At the MACE-MPA-0 (machine-learned potential) level, GaInSe2 (space group I222) shows an average volume per atom of 26.7 Å³/atom.

At the PET-OMAD-S+D3(BJ) (machine-learned potential) level, LiNaNbO6Ta (space group R3) ((0001) biaxial strain, ε = -0.8%) shows an average volume per atom of 10.9 Å³/atom.

At the DFT-PBEsol level, Al5AsNP3 (space group Imm2) shows a minimum optical phonon frequency ω_min at the Γ point (imaginary modes negative) of 78.91 cm-1.

According to DFT-PBEsol, AsB6N5 (space group Cm) (under 8 GPa) (remark: doubtful: the gap is so narrow that the bands may be crossed or inverted) has a theoretical E_gap of 0.11 eV.

Experimentally, BN (hexagonal (layered), P63/mmc) has a smallest direct gap of 6.42 eV (film, 300 K, photocurrent excitation spectroscopy). According to HSE06@PBE, BN (space group P-6m2) (under 0.5 GPa) has a theoretical direct band gap of 5.781 eV.

At the DFT (r2SCAN) level, BaHfV2O7 (space group Imma) shows a DOS near EF (about ±0.4 eV) of 0.194 states/eV per atom, a spin polarisation in the vicinity of the Fermi level of 97.97 % and a highest spin magnetic moment among all atomic sites of 1.202 Bohr magnetons.

At the PBE+D3(BJ) level, AlInO3 (space group Imma) ((010) biaxial strain, ε = -2%) shows a theoretical E_gap of 1.88 eV.

At the DFT-PBEsol level, Cu3TaSe3S (space group R3m) (+1.5% biaxial strain in the (11-20) plane) shows a strain energy Es of 2.113 meV atom⁻¹ and an average in-plane stress (tensile positive) of 1.154 GPa.

According to DFT-PBEsol, CGe3Si3Sn (space group Cm) (+2% axial strain along [100] at fixed cross-section) has a strain energy Es of 4.102 meV atom⁻¹ and a σ_uniaxial (tensile > 0) of 3.387 GPa.

At the DFT (LDA) level, CoGaNa2O4 (space group P-3m1) (remark: doubtful: it includes the strain energy of another functional's geometry) shows a ΔEf of -1.84 eV atom⁻¹.

At the DFT-PBEsol level, Al4As3Sb (space group Cm) (+1.5% biaxial strain in the (010) plane) shows a theoretical direct band gap of 0.807 eV.

At the DFT-PBE level, Si2CGe (space group P-4m2) (-2% biaxial strain in the (001) plane) shows a DOS near EF (about ±0.2 eV) of 0.242 states/eV per atom, a strain energy Es of 8.622 meV atom⁻¹ and an average in-plane stress (tensile positive) of -3.845 GPa.

According to PET-MAD-S 1.6 (machine-learned potential), AlGa5N6 (space group P31m) has a ΔEf of -0.84 eV atom⁻¹.

According to DFT (LDA), NiAs-type BiNi (space group P6_3/mmc) ((11-20) biaxial strain, ε = +0.8%) has a DOS near EF (about ±0.2 eV) of 0.655 states/eV per atom.

According to MACE-MPA-0 (machine-learned potential), N5Nb3Ti2 (space group P-6m2) ((0001) biaxial strain, ε = -0.8%) has a strain energy Es of 3.105 meV atom⁻¹ and an average in-plane stress (tensile positive) of -6.005 GPa.

According to DFT-PBEsol, Ni2Pd3PtSi3 (space group Amm2) has an average volume per atom of 13.0 Å³/atom.

According to DFT-PBE, BrCl3K4 (space group Pmmm) has an average volume per atom of 29.6 Å³/atom.

At the WC level, PtPdAu6 (space group P4/mmm) (+2.4% biaxial strain in the (001) plane) shows a DOS near EF (about ±0.2 eV) of 0.404 states/eV per atom.

At the Stillinger-Weber (force field) level, SeTeZn2 (space group P-4m2) shows a compression modulus of 75 GPa.

At the PET-OMAD-S (machine-learned potential) level, C2SiTa (space group P3m1) (+1% (0001) biaxial strain, out-of-plane dimension fixed) shows a strain energy Es of 3.450 meV atom⁻¹ and an average in-plane stress (tensile positive) of 4.446 GPa.

At the DFT (r2SCAN) level, PbSe2Ta (space group P-6m2) (uniaxially strained by -1% along [11-20]) (remark: without LO-TO splitting) shows a maximum zone-center phonon frequency (no LO-TO splitting) of 278 cm-1.

According to MACE-MPA-0 (machine-learned potential), HfZrN2 (space group Pmmn) has an average volume per atom of 11.9 Å³/atom.

At the DFT (LDA) level, CdHg2Se3 (space group C222) shows an average volume per atom of 27.9 Å³/atom.

At the SevenNet-0 (machine-learned potential) level, GeSi2Sn (space group Pmma) (uniaxially strained by -0.8% along [100]) shows an average volume per atom of 24.3 Å³/atom.